DFT results

GGA-PBEsol gives Zn4In2AsPN8 (Pm) an average volume per atom of 11.9 A^3/atom.

rigid-ion Morse (force field) gives ordered Mg2Si0.75Ge0.25O4 (Pm) an average volume per atom of 10.7 A^3/atom.

PET-MAD-S 1.6 (machine-learned potential) predicts that CuPbSeF (P4/nmm) has an average volume per atom of 18.5 A^3/atom.

r2SCAN+D3(BJ) predicts that BTe3O3F15 (P63/m) (+1.5% biaxial strain in the (0001) plane) has an average volume per atom of 14.6 A^3/atom. In experiments on unstrained BTe3O3F15 (P63/m), the volume is 15.40 Å³/atom (diffraction).

r²SCAN gives K3In2Br5 (I4/mmm) (-1.2% biaxial strain in the (100) plane) an average volume per atom of 35.7 A^3/atom.

LDA gives cadmium sulfide (CdS) (R3m) an average volume per atom of 24.1 A^3/atom. Experiment gives CdS (F-43m) a volume of 24.81 Å³/atom (diffraction).

r2SCAN+rVV10 gives CrAu2 (I4/mmm) (-1.2% uniaxial strain along [001]) an average volume per atom of 16.6 A^3/atom.

GGA-PBEsol gives Cu5Zn2Ga (I4/mmm) (+3.6% uniaxial strain along [110]) an average volume per atom of 12.3 A^3/atom.

r²SCAN gives ordered Hg0.2Zn0.8Se0.8Te0.2 (R3m) an average volume per atom of 25.1 A^3/atom.

SCAN+rVV10 gives PbZrS3 (Pm-3m) an average volume per atom of 24.6 A^3/atom. When PbZrS3 (Pnma) is measured, the volume is 23.63 Å³/atom (diffraction).

GGA-PBEsol gives Ti5WCo4 (P4/mmm) (at 10 GPa) an average volume per atom of 12.6 A^3/atom.

GGA-PBEsol gives PbSnTeSe (Pmm2) (-1.5% uniaxial strain along [100]) an average volume per atom of 30.0 A^3/atom.